{"compound": "BaMgO2", "space_group": "P4/nmm", "method": "LDA", "remark": "doubtful: it includes the strain energy of another functional's geometry", "formation energy [eV per atom]": -2.88}
{"compound": "GeSi₂", "space_group": "P3m1", "method": "HSEsol", "computed smallest direct gap [eV]": 1.897}
{"compound": "ZnGa₄P₄S", "space_group": "R3m", "method": "HSE", "lattice constant a [Å]": 3.860, "lattice constant c [Å]": 47.36, "density [g/cm³]": 4.079, "mean distance to the nearest neighbour [Å]": 2.345}
{"compound": "RbScC₂S₄O₂", "space_group": "P1̄", "method": "GGA-PBEsol", "formation energy [eV per atom]": -1.03}
{"compound": "BeCdSe₂", "space_group": "Cm", "system": "at 1 GPa", "method": "GGA-PBEsol", "static dielectric constant": 9.9}
{"compound": "ScHfN", "space_group": "P3m1", "method": "PET-OMAD-S (machine-learned potential)", "elastic constant C44 [GPa]": 66.19, "Poisson's ratio (Hill average)": 0.246}
{"compound": "NbTi₃C₂Si₂", "space_group": "Pmm2", "method": "GGA-PBEsol", "remark": "without LO-TO splitting", "highest zone-center phonon frequency [cm⁻¹]": 694}
{"compound": "CuRh₂Pt", "space_group": "I4/mmm", "method": "MACE-MPA-0 (machine-learned potential)", "volume [Å³ per atom]": 14.0}
{"compound": "In₄PAs₂Sb", "space_group": "P4̄2m", "method": "r²SCAN", "shear modulus (Hill average) [GPa]": 26.95, "Young's modulus (Hill average) [GPa]": 69.39, "elastic constant C11 [GPa]": 78.19, "elastic constant C12 [GPa]": 41.95, "elastic constant C13 [GPa]": 42.48, "elastic constant C33 [GPa]": 78.94}
{"compound": "Ag₈Ge", "space_group": "I4/mmm", "method": "r2SCAN+D3(BJ)", "formation energy [eV per atom]": 0.06}
{"compound": "Li₄Mg₂Cd₂Bi₃Sb", "space_group": "Fmm2", "method": "PET-MAD-S 1.6 (machine-learned potential)", "volume [Å³ per atom]": 25.9}
{"compound": "YSc2In2N5", "space_group": "R-3m", "method": "mBJ", "computed smallest direct gap [eV]": 2.651}
{"compound": "CoIr₃Sb₄Te₄", "space_group": "R3", "method": "LDA+U", "volume [Å³ per atom]": 21.1}
{"compound": "FrK₃I₄", "space_group": "Cmmm", "method": "PBEsol+SOC", "remark": "doubtful: it includes the strain energy of another functional's geometry", "formation energy [eV per atom]": -1.59}
{"compound": "delafossite PdCoO₂", "system": "at 10 GPa", "method": "HSE", "computed band gap [eV]": 0.00, "lab value": "PdCoO2 (delafossite, R-3m) at ambient pressure: band gap = 0 eV (metallic, no gap)"}
{"compound": "Ti₂IrAg", "space_group": "P4/mmm", "method": "MACE-MPA-0 (machine-learned potential)", "formation energy [eV per atom]": -0.34}
{"compound": "NiAu₃", "space_group": "P4/mmm", "system": "-3% biaxial strain in the (001) plane", "method": "PBEsol+DMFT", "largest lasting moment of a d shell in the paramagnet [μB]": 0.424, "largest instantaneous moment of a d shell [μB]": 1.020, "mass enhancement of the quasiparticles": 2.145}
{"compound": "alpha-SnS", "space_group": "Pnma", "system": "-0.75% uniaxial strain along [010]", "method": "SCAN+rVV10", "uniaxial stress, positive in tension [GPa]": -0.761}
{"compound": "ZnInGaSnN₄", "space_group": "Pm", "method": "GGA-PBEsol", "remark": "without LO-TO splitting", "highest zone-center phonon frequency [cm⁻¹]": 655}
{"compound": "Sr₂PdSe", "space_group": "R3̄m", "method": "r²SCAN", "mean electron effective mass [electron masses]": 0.21}
{"compound": "BaZnGa₂Mg", "space_group": "I4̄m2", "method": "GGA-PBEsol", "volume [Å³ per atom]": 23.0}
{"compound": "HfPt₂O₆", "space_group": "P3̄1m", "method": "GGA-PBEsol", "static dielectric constant": 17.1}
{"compound": "NaLiTlSb", "space_group": "R3m", "method": "r²SCAN", "density [g/cm³]": 5.063, "mean distance to the nearest neighbour [Å]": 2.980, "lattice constant a [Å]": 4.692, "mean distance from the Na site to its 11 nearest neighbours [Å]": 3.514}
{"compound": "MgZn₄S₃Se₂", "space_group": "R3m", "method": "r2SCAN+D3(BJ)-ATM", "remark": "doubtful: it includes the strain energy of another functional's geometry", "formation energy [eV per atom]": -1.07}
{"compound": "Tl₂PdCl₃Br", "space_group": "Amm2", "system": "-1.6% uniaxial strain along [001]", "method": "GGA-PBEsol", "computed smallest direct gap [eV]": 1.308}
{"compound": "CrB-type tantalum monoboride", "system": "-0.8% biaxial strain in the (001) plane", "method": "r²SCAN", "density of states within about 0.2 eV of the Fermi level [states/eV per atom]": 0.194, "mean Fermi velocity [10⁵ m/s]": 6.855, "energy relative to the unstrained cell [meV/atom]": 2.833, "mean in-plane stress, positive in tension [GPa]": -5.288}
{"compound": "NaYIn₂Cl₆", "space_group": "R3", "method": "SevenNet-0 (machine-learned potential)", "volume [Å³ per atom]": 30.4}
{"compound": "2H β-gallium(II) selenide", "system": "+2% biaxial strain in the (10-10) plane", "method": "PBEsol+D3(BJ)", "remark": "without LO-TO splitting", "highest zone-center phonon frequency [cm⁻¹]": 308, "lab value": "unstrained GaSe (hexagonal layered (beta), P63/mmc): highest zone-centre phonon = 306.4 cm⁻¹ (single crystal, Raman scattering)"}
{"compound": "NbCoSi", "space_group": "F4̄3m", "system": "+1.5% uniaxial strain along [111]", "method": "GGA-PBEsol", "volume [Å³ per atom]": 14.5}
{"compound": "wolframite-type nickel(II) tungstate", "system": "-3% biaxial strain in the (100) plane", "method": "SevenNet-l3i5 (machine-learned potential)", "remark": "not the ground state", "energy relative to the unstrained cell [meV/atom]": 14.31, "mean in-plane stress, positive in tension [GPa]": -6.898}
{"compound": "LiC2N2Br", "space_group": "C2/m", "method": "HSE", "formation energy [eV per atom]": 0.16}
{"compound": "InGa3Se4Te2", "space_group": "Cm", "method": "PET-MAD-S 1.6+D3(BJ) (machine-learned potential)", "formation energy [eV per atom]": -0.58}